DFT results

formula  symmetry  method  result  experiment
K3MoN3  C2/m  PBE  calculated band gap 1.3 eV  -
Cs2MgH4  Pnma  HSE06  calculated band gap 4.9 eV  -
Rb2Mn8Se9  C2/m  PBE  energy of formation -0.6 eV per atom  -
Li3YI6  R-3  r2SCAN+rVV10  calculated least direct gap 3.64 eV  -
hexagonal MnScO3  -  r2SCAN+U  density 4.47 g/cm³; energy above competing phases -17 meV/atom  density = 4.48 g/cm³ (hexagonal, LuMnO3 type, X-ray)
LiMn2AgAs2  P4/nmm  r2SCAN  energy of formation -0.5 eV per atom  -
Ni2MnIn  I4/mmm  r2SCAN  largest atomic moment 3.84 μB; magnetisation 1.05 T; size of the spin polarisation at Fermi level 17 %; lead of parallel spins over the best other order 39 meV per magnetic atom  Ni2MnIn (Fm-3m): saturation moment per atom = 1.028 μB (5 K, SQUID magnetometry); Ni2MnIn (Fm-3m): ordered moment = 3.7 μB (for Mn, 15 K, XMCD)
BaZnF4  Cmc2_1  HSE06  calculated least direct gap 7.16 eV  -